Simulation summary

1. CsPbInCl6 in P312, -0.75% biaxial strain in the (0001) plane: PBEsol average volume per atom 35.9 A^3/atom
2. yttrium scandium oxide Y3ScO6 in R-3: WC computed lowest direct band-gap energy E_dir 4.513 eV
3. silver zinc aluminum selenide AgZn2AlSe4 in Pm: PET-OMat-S (machine-learned potential) lowest q = 0 optical phonon frequency ν_opt (minus sign if imaginary) 22.09 cm^-1
4. MgTaCo2 in Fm-3m: PET-OMat-S (machine-learned potential) (remark: without LO-TO splitting) ω_max(Γ) 336 cm^-1
5. LaNi2S4 in I41/a, spins alternating (110) planes: HSE06 (remark: doubtful) computed lowest direct band-gap energy E_dir 0.984 eV
6. strontium aluminum lead oxide SrAl2PbO6 in R32: r²SCAN (remark: doubtful: the gap is so narrow that the bands may be inverted) electron band mass 0.26 m₀
7. magnesium aluminum hafnium oxide MgAl2HfO6 in P-3m1: B3PW91 computed electronic band gap 3.59 eV
8. thallium copper oxide TlCu7O4 in C2/m: r²SCAN ΔEf -0.52 eV per atom
9. thallium vanadium fluoride TlVF8 in Amm2, -1% [001] uniaxial strain: CHGNet 0.3.0+D3(BJ) (machine-learned potential) average volume per atom 13.8 A^3/atom
10. vacancy-ordered double perovskite Cs2PtCl6 in Fm-3m, -0.8% uniaxial strain along [110]: DSH computed electronic band gap 5.09 eV; vs expt.: unstrained Cs2PtCl6 (Fm-3m): optical gap 2.16 eV (powder)
11. zirconium platinum sulfide Zr3PtS8 in P-3m1: SCAN0 computed lowest direct band-gap energy E_dir 2.981 eV
12. magnesium copper germanide Mg2Cu3Ge in P63/mmc: WC ΔEf -0.24 eV per atom
13. Hf3CdHg2Ga6 in C2/m, at 6 GPa: r²SCAN a-axis length 9.853 angstrom, unit cell dimension b 5.906 angstrom, unit-cell parameter c 7.091 angstrom, calculated density 11.83 g/cm^3, average nearest-neighbor distance ⟨dNN⟩ 2.859 angstrom, d_min(Hg–first shell) 2.869 angstrom
14. cobalt indium titanium oxide CoIn2TiO6 in R3, +1.5% biaxial strain parallel to (0001): PBEsol strain perpendicular to the (0001) plane -1.562 %
15. iridium silicide Ir2Si in P-62m: r²SCAN density of states within about 0.2 eV of the Fermi energy 0.863 states/eV per atom
16. Y3TiO in Pm-3m: SevenNet-l3i5 (machine-learned potential) lowest q = 0 optical phonon frequency ν_opt (minus sign if imaginary) 105.5 cm^-1